Calculated properties

HgZnS2 (space group P3m1)
functional: PBE
cell volume per atom: 23 Å^3/atom

Ba3WS6 (space group Fm-3m)
functional: r2SCAN
cell volume per atom: 29 Å^3/atom

ZnTe (space group F-43m), +1.5% biaxial strain in the (001) plane
functional: MACE-MPA-0 (machine-learned potential)
cell volume per atom: 30 Å^3/atom
lab value: unstrained ZnTe (F-43m): volume = 28.08 Å³/atom (diffraction)

Sr2GdMn3O8 (space group P4/mmm)
functional: PBE+U
cell volume per atom: 13 Å^3/atom

Y4BiAsO4 (space group C2/m), -3% uniaxial strain along [010]
functional: vdW-DF
cell volume per atom: 20 Å^3/atom

L12 ScIn3
functional: MACE-MPA-0 (machine-learned potential)
cell volume per atom: 23 Å^3/atom
lab value: volume = 22.18 Å³/atom (diffraction)

γ-tellurium(IV) oxide, +2.4% uniaxial strain along [100]
functional: PET-OMAD-S+D3(BJ) (machine-learned potential)
remark: doubtful: it relaxed to a cell whose proportions differ from the given one's by over 8%
cell volume per atom: 14 Å^3/atom
lab value: unstrained TeO2 (P212121): volume = 15.23 Å³/atom (diffraction)

Hf2ZrNbO8 (space group Cmmm)
functional: MACE-MPA-0 (machine-learned potential)
cell volume per atom: 13 Å^3/atom

Lu3ScCo2 (space group Fd-3m)
functional: PBE
cell volume per atom: 20 Å^3/atom

stannic sulfide (SnS2) (space group I-42d), -1.5% biaxial strain in the (100) plane
functional: LDA
cell volume per atom: 25 Å^3/atom

SnSi2O6 (space group C2)
functional: PBEsol
cell volume per atom: 14 Å^3/atom

RbLaF4 (space group R-3m), +1.6% biaxial strain in the (0001) plane
functional: MACE-MPA-0+D3(BJ) (machine-learned potential)
cell volume per atom: 20 Å^3/atom
lab value: unstrained RbLaF4 (Pnma): volume = 16.84 Å³/atom (295 K, diffraction)

tetragonal hafnium dioxide, at 7.5 GPa
functional: PBEsol
cell volume per atom: 11 Å^3/atom
lab value: HfO2 (P21/c) at ambient pressure: volume = 11.53 Å³/atom (diffraction)

MgSnZn2O4 (space group P-42m), -1.6% uniaxial strain along [001]
functional: PBEsol
cell volume per atom: 13 Å^3/atom

Cd2SnSe2Te (space group P3m1), at 3 GPa
functional: PBE
cell volume per atom: 25 Å^3/atom

Ge5Si3 (space group P3m1), +1.6% uniaxial strain along [1-100]
functional: SevenNet-0 (machine-learned potential)
cell volume per atom: 22 Å^3/atom

rutile WO2 (space group P42/mnm)
functional: LDA
cell volume per atom: 11 Å^3/atom
lab value: WO2 (P21/c): volume = 11.09 Å³/atom (diffraction)

Sc2RuBiO6 (space group R3)
functional: PBEsol
cell volume per atom: 12 Å^3/atom

HgSbS2 (space group R-3m)
functional: SevenNet-0 (machine-learned potential)
cell volume per atom: 23 Å^3/atom

Ge2CO6 (space group C222)
functional: PBEsol
cell volume per atom: 13 Å^3/atom

CuAu-type InGaP2
functional: PBEsol
cell volume per atom: 23 Å^3/atom

NaSr4V3O12 (space group Im-3m)
functional: PBE+U
cell volume per atom: 12 Å^3/atom

PbSi2Ge3 (space group P3m1)
functional: PBE
cell volume per atom: 25 Å^3/atom

palmierite-type Ba3Nb2O8 (space group R-3m)
functional: MACE-MPA-0 (machine-learned potential)
cell volume per atom: 18 Å^3/atom
lab value: volume = 17.29 Å³/atom (diffraction)

hexagonal WC (space group P-6m2), -1% biaxial strain in the (0001) plane
functional: PBE
cell volume per atom: 10 Å^3/atom
lab value: unstrained WC (P-6m2): volume = 10.38 Å³/atom (diffraction)

rhombohedral germanium(II) telluride, +1% uniaxial strain along [11-20]
functional: PBEsol
cell volume per atom: 26 Å^3/atom
lab value: unstrained GeTe (Fm-3m): volume = 27.16 Å³/atom (diffraction)

GaInAl2N4 (space group P2/m)
functional: PBEsol
cell volume per atom: 10 Å^3/atom

CoAuAl3 (space group P3m1), -2% uniaxial strain along [0001]
functional: EAM (force field)
cell volume per atom: 17 Å^3/atom

Gd5Ge2Si (space group Cmcm)
functional: PBE+U
cell volume per atom: 26 Å^3/atom

C54-titanium disilicide, +2% biaxial strain in the (001) plane
functional: PET-OMat-S (machine-learned potential)
cell volume per atom: 15 Å^3/atom
lab value: unstrained TiSi2 (Fddd): volume = 14.14 Å³/atom (diffraction)

Sn2Ge5Si5 (space group P3m1)
functional: MACE-MPA-0 (machine-learned potential)
cell volume per atom: 24 Å^3/atom

Ag3Cu3Sn2 (space group Pmm2), -0.75% biaxial strain in the (100) plane
functional: PET-MAD-S 1.6 (machine-learned potential)
cell volume per atom: 16 Å^3/atom